Calculated properties

1. Ba3ZnB5O10(PO4) (Pmn21): DFT-r2SCAN electronic dielectric constant 2.88, ionic dielectric constant 5.83, refraction index 1.70, birefringence 0.036, reflectance R (hν < Eg) 0.067, electronic contribution to the polarizability 27.7 Å³ per formula unit [experiment: size of the birefringence = 0.033 (single crystal, at 1064 nm, minimum deviation)]
2. BaCu2V2O8 (No. 122): DFT-HSE06 electronic dielectric constant 4.17, refraction index 2.04, birefringence 0.012, reflectance R (hν < Eg) 0.117, electronic contribution to the polarizability 20.4 Å³ per formula unit
3. NiMn2SnO6 (No. 1): DFT-HSE06 electronic dielectric constant 5.31, refraction index 2.30, birefringence 0.194, reflectance R (hν < Eg) 0.156, electronic contribution to the polarizability 15.1 Å³ per formula unit
4. InSbSe3 (No. 36): r2SCAN and r2SCAN+rVV10 electronic dielectric constant 11.8, ionic dielectric constant 15.9, refraction index 3.44, birefringence 0.674, reflectance R (hν < Eg) 0.302, electronic contribution to the polarizability 25.0 Å³ per formula unit
5. Bi3B5O12 (No. 62): DFT-HSE06 electronic dielectric constant 3.68, refraction index 1.92, birefringence 0.109, reflectance R (hν < Eg) 0.099, electronic contribution to the polarizability 26.2 Å³ per formula unit
6. LBO (LiB3O5): DFT-HSE06 electronic dielectric constant 2.52, refraction index 1.59, birefringence 0.043, reflectance R (hν < Eg) 0.051, electronic contribution to the polarizability 6.40 Å³ per formula unit [experiment: refractive index = 1.6053 (single crystal, at 1079 nm, biaxial crystal), size of the birefringence = 0.04 (single crystal)]
7. pyrochlore Y2V2O7: PBEsol+U electronic dielectric constant 7.05, ionic dielectric constant 73.5, refraction index 2.65, birefringence 0.000, reflectance R (hν < Eg) 0.205, electronic contribution to the polarizability 19.7 Å³ per formula unit
8. CaCuF6 (P-1): DFT-HSE06 electronic dielectric constant 3.25, refraction index 1.80, birefringence 0.249, reflectance R (hν < Eg) 0.082, electronic contribution to the polarizability 10.3 Å³ per formula unit
9. MgInAlSe4 (I-4): DFT-HSE06 electronic dielectric constant 5.31, refraction index 2.31, birefringence 0.034, reflectance R (hν < Eg) 0.156, electronic contribution to the polarizability 26.5 Å³ per formula unit
10. SrB4O7 (No. 31): DFT-HSE06 electronic dielectric constant 2.98, refraction index 1.73, birefringence 0.004, reflectance R (hν < Eg) 0.071, electronic contribution to the polarizability 9.54 Å³ per formula unit [experiment: refractive index = 1.7377 (at 589 nm, greatest principal value)]
11. Na4Al3Si3O12I (No. 218): DFT-HSE06 electronic dielectric constant 2.30, refraction index 1.52, birefringence 0.000, reflectance R (hν < Eg) 0.042, electronic contribution to the polarizability 26.3 Å³ per formula unit
12. MgCdTeSe (R3m): DFT-HSE06 electronic dielectric constant 5.57, refraction index 2.36, birefringence 0.026, reflectance R (hν < Eg) 0.164, electronic contribution to the polarizability 17.5 Å³ per formula unit
13. beta-SrCN2 (No. 166): DFT-HSE06 electronic dielectric constant 2.96, refraction index 1.72, birefringence 0.415, reflectance R (hν < Eg) 0.070, electronic contribution to the polarizability 6.48 Å³ per formula unit
14. SnSiF6 (C2/c): DFT-HSE06 electronic dielectric constant 2.48, refraction index 1.58, birefringence 0.029, reflectance R (hν < Eg) 0.050, electronic contribution to the polarizability 8.07 Å³ per formula unit
15. Ta2O5 (C2/m): DFT-r2SCAN electronic dielectric constant 4.70, ionic dielectric constant 32.6, refraction index 2.17, birefringence 0.278, reflectance R (hν < Eg) 0.136, electronic contribution to the polarizability 12.7 Å³ per formula unit [experiment: Ta2O5 (phase not stated): electronic permittivity = 4.84 (from refractive index squared), refractive index = 2.24 (single crystal, at 514.5 nm)]
16. AuAsSe (No. 29): r2SCAN and r2SCAN+rVV10 electronic dielectric constant 16.1, ionic dielectric constant 1.68, refraction index 4.02, birefringence 1.369, reflectance R (hν < Eg) 0.362, electronic contribution to the polarizability 13.9 Å³ per formula unit
17. Pr2CuO4 (No. 64): DFT-HSE06 electronic dielectric constant 4.75, refraction index 2.18, birefringence 0.046, reflectance R (hν < Eg) 0.137, electronic contribution to the polarizability 12.4 Å³ per formula unit
18. Na2Y2B2TeO10 (No. 14): DFT-r2SCAN electronic dielectric constant 3.17, ionic dielectric constant 6.51, refraction index 1.78, birefringence 0.024, reflectance R (hν < Eg) 0.079, electronic contribution to the polarizability 20.6 Å³ per formula unit
19. BiMgO2F (P4mm): DFT-r2SCAN electronic dielectric constant 3.80, ionic dielectric constant 16.6, refraction index 1.95, birefringence 0.278, reflectance R (hν < Eg) 0.104, electronic contribution to the polarizability 8.20 Å³ per formula unit
20. InBr2 (No. 52): r2SCAN and r2SCAN+rVV10 electronic dielectric constant 4.03, ionic dielectric constant 8.76, refraction index 2.01, birefringence 0.082, reflectance R (hν < Eg) 0.112, electronic contribution to the polarizability 12.4 Å³ per formula unit
21. NiMnO2F2 (No. 13): r2SCAN+U and HSE06 electronic dielectric constant 4.34, ionic dielectric constant 4.49, refraction index 2.08, birefringence 0.403, reflectance R (hν < Eg) 0.124, electronic contribution to the polarizability 7.63 Å³ per formula unit
22. SrGa2Se4 (No. 66): r2SCAN and r2SCAN+rVV10 electronic dielectric constant 5.82, ionic dielectric constant 3.93, refraction index 2.41, birefringence 0.312, reflectance R (hν < Eg) 0.171, electronic contribution to the polarizability 27.3 Å³ per formula unit
23. orthorhombic BaBr2 (No. 62): DFT-HSE06 electronic dielectric constant 3.44, refraction index 1.86, birefringence 0.013, reflectance R (hν < Eg) 0.090, electronic contribution to the polarizability 10.8 Å³ per formula unit [experiment: refractive index = 1.75 (single value)]
24. Rb3VO(CO3)(O2)2 (Cm): DFT-r2SCAN electronic dielectric constant 2.55, ionic dielectric constant 3.93, refraction index 1.60, birefringence 0.022, reflectance R (hν < Eg) 0.053, electronic contribution to the polarizability 17.5 Å³ per formula unit
25. MgH2P2O6·4H2O (No. 2): DFT-HSE06 electronic dielectric constant 2.33, refraction index 1.52, birefringence 0.046, reflectance R (hν < Eg) 0.043, electronic contribution to the polarizability 15.2 Å³ per formula unit
26. BaZnSnF6 (No. 143): DFT-r2SCAN electronic dielectric constant 2.81, ionic dielectric constant 31.6, refraction index 1.68, birefringence 0.077, reflectance R (hν < Eg) 0.064, electronic contribution to the polarizability 12.1 Å³ per formula unit
27. AuRu(PO4)2 (No. 2): r2SCAN and HSE06 electronic dielectric constant 4.43, ionic dielectric constant 4.59, refraction index 2.10, birefringence 0.304, reflectance R (hν < Eg) 0.126, electronic contribution to the polarizability 19.5 Å³ per formula unit
28. Y4OsBr4 (C2/c): DFT-HSE06 electronic dielectric constant 7.07, refraction index 2.66, birefringence 0.416, reflectance R (hν < Eg) 0.206, electronic contribution to the polarizability 40.7 Å³ per formula unit
29. AgMgRhF6 (No. 163): DFT-HSE06 electronic dielectric constant 2.49, refraction index 1.58, birefringence 0.035, reflectance R (hν < Eg) 0.050, electronic contribution to the polarizability 9.88 Å³ per formula unit
30. WS2 (P-6m2): r2SCAN and r2SCAN+rVV10 electronic dielectric constant 9.35, ionic dielectric constant 0.01, refraction index 3.06, birefringence 1.484, reflectance R (hν < Eg) 0.257, electronic contribution to the polarizability 10.4 Å³ per formula unit [experiment: WS2 (3R, R3m): electronic permittivity = 6.8 (along c, 77 K, derived from reflectance at 0.83 um, liquid-nitrogen temperature); WS2 (P63/mmc): size of the birefringence = 1.31 (roughly, optically negative, for light of 1,550 nm, by spectroscopic ellipsometry, on exfoliated multilayer flakes); WS2 (layered, uniaxial, P63/mmc): refractive index = 2.44 (at 1550 nm, along c, spectroscopic ellipsometry)]
31. Gd2WO6 (No. 13): r2SCAN and HSE06 electronic dielectric constant 4.34, ionic dielectric constant 17.1, refraction index 2.08, birefringence 0.090, reflectance R (hν < Eg) 0.123, electronic contribution to the polarizability 14.6 Å³ per formula unit
32. NaNbSe2 (No. 194): DFT-HSE06 electronic dielectric constant 11.6, refraction index 3.41, birefringence 1.384, reflectance R (hν < Eg) 0.299, electronic contribution to the polarizability 15.2 Å³ per formula unit